{"compound": "CsLi3Ge4", "space_group": "P-43m", "method": "r2SCAN", "volume [Å^3/atom]": 32.9}
{"compound": "monoclinic Co₃Ni₇", "space_group": "C2/m, No. 12", "method": "r2SCAN", "largest atomic magnetic moment [Bohr magnetons]": 2.05, "μ_0M_s [T]": 1.19, "abs(P(EF)) [%]": 70, "energy by which FM order is favored over the best competing order [meV per magnetic atom]": 68}
{"compound": "cubic Ti₃TaFe₄Sb₄", "space_group": "P4̄3m, No. 215", "method": "r2SCAN", "largest atomic magnetic moment [Bohr magnetons]": 1.68, "μ_0M_s [T]": 0.16, "abs(P(EF)) [%]": 100}
{"compound": "cubic Mg₃MnO₄", "space_group": "Pm3̄m, No. 221", "method": "r2SCAN+U", "volume [Å^3/atom]": 9.8}
{"compound": "Hf4Mn2In5", "space_group": "P2/m", "method": "PBEsol+DMFT at 600 K with a fixed double counting", "proportion of states on the magnetic ions at the poorer edge of the DMFT band gap, defined as 0 if the gap is absent or set by a broad band [%]": 0.00}
{"compound": "tetragonal Mg₂CrAu", "space_group": "P4/mmm, No. 123", "method": "r2SCAN", "volume [Å^3/atom]": 17.8}
{"compound": "Tl2InTaS5", "space_group": "P21/m", "method": "r2SCAN", "ΔEf [eV per atom]": -0.80}
{"compound": "VWN3", "space_group": "P21/c", "method": "r2SCAN", "largest atomic magnetic moment [Bohr magnetons]": 0.43, "μ_0M_s [T]": 0.00, "abs(P(EF)) [%]": 0.00, "energy by which FM order is favored over the best competing order [meV per magnetic atom]": -7.9}
{"compound": "monoclinic W₂O₅I₂", "space_group": "C2/c, No. 15", "method": "r2SCANh", "ΔEf [eV per atom]": -1.73}
{"compound": "orthorhombic FeSc₂TaS₆", "space_group": "Cmc2₁, No. 36", "method": "r2SCAN+rVV10", "volume [Å^3/atom]": 19.5}
{"compound": "Be4SiO3N2", "space_group": "Cmc21", "method": "r2SCAN", "G [GPa]": 164, "modulus of elasticity in tension [GPa]": 395}
{"compound": "trigonal MgF₂ (magnesium difluoride)", "space_group": "P3̄1m, No. 162", "system": "without spin polarization", "method": "r2SCAN+rVV10", "ΔEf [eV per atom]": -3.83, "measured": "MgF2 (P42/mnm): formation enthalpy -1120 kJ/mol (298 K, thermochemical tables)"}
{"compound": "rhombohedral CuFe(BO₃)₂", "space_group": "R3̄, No. 148", "system": "start: HSE06", "method": "spin-polarised G0W0@HSE06 (with PBEsol+U's spin-orbit coupling added)", "fundamental gap from one-shot GW on top of HSE06 including spin–orbit effects [eV]": 2.57, "exchange splitting of the conduction band minimum from G0W0 on top of HSE06 including spin-orbit coupling [eV]": 1.72, "onset of unoccupied d states measured from EC (G0W0+SOC, HSE06 starting point) [eV]": 0.00}
{"compound": "tetragonal TaSe", "space_group": "I4/mmm, No. 139", "method": "r2SCAN+rVV10", "ΔEf [eV per atom]": -0.44}
{"compound": "hexagonal Ti₃V₂N₅", "space_group": "P6₃/mmc, No. 194", "method": "r2SCAN", "ρ_calc [g/cm³]": 5.65, "energy above the convex hull of competing phases [meV/atom]": 40, "cohesive energy (E_coh) [eV per atom]": 6.40, "electronic DOS g(EF) [per eV per atom]": 0.39}
{"compound": "Hf2ZrTaFe8", "space_group": "P3m1", "method": "r2SCAN", "ΔEf [eV per atom]": -0.18}